Computed values

| crystal | symmetry | system | functional | cell volume per atom [Å³ per atom] | experimental value |
|---|---|---|---|---|---|
| monoclinic Co-Cu-Al compound Co3CuAl4 | #10 | +3.6% [001] uniaxial strain | DFT (r2SCAN) | 12 | - |
| cubic perovskite RbHgF3 | - | - | DFT (PBEsol) | 19 | volume 17.86 Å³/atom (diffraction) |
| AuInTe2 | I-42d | - | PET-OMAD-S+D3(BJ) (machine-learned potential) | 32 | - |
| Y4Al5Zn | Amm2 | -0.5% uniaxial strain along [100] | DFT (PBEsol) | 22 | - |